Computed values

- monoclinic Li2 Na2 Nb1 O4 [P2/c]: r²SCAN, from the optical spectrum conduction-electron plasma energy 2.57 eV
- rhombohedral Na2 Zn17 [R-3m]: r²SCAN, from the optical spectrum conduction-electron plasma energy 5.24 eV
- SrNbO3 [Pnma]: r²SCAN, from the optical spectrum conduction-electron plasma energy 4.66 eV
- monoclinic Cu1 Li3 S8 [C2/m]: r²SCAN, from the optical spectrum conduction-electron plasma energy 2.84 eV
- Li3Sc2Al15 [R-3m]: r²SCAN, from the optical spectrum conduction-electron plasma energy 5.41 eV
- hexagonal tantalum diselenide (TaSe2) [P-6m2]: r²SCAN, from the optical spectrum conduction-electron plasma energy 2.81 eV; vs experiment: TaSe2 (P63/mmc): plasma energy = 0.746 eV (single crystal, along c, polarised reflectivity)
- trigonal As1 S1 Sc3 Se1 [P3m1]: r²SCAN+rVV10, from the optical spectrum conduction-electron plasma energy 3.97 eV
- hexagonal B4 Hg1 Mg4 Si1 [P-6m2]: r²SCAN, from the optical spectrum conduction-electron plasma energy 5.87 eV